Simulation summary

Experimentally, unstrained InN (P63mc) has a volume of 15.39 Å³/atom (diffraction). Calculations on InN (#136) ((001) in-plane biaxial strain of -1.5%) with PBEsol yield a volume of 15.9 Å³/atom. With r2SCAN, we obtain for VPdSi (#62) (remark: doubtful; without LO-TO splitting) a top optical phonon of 413 cm-1.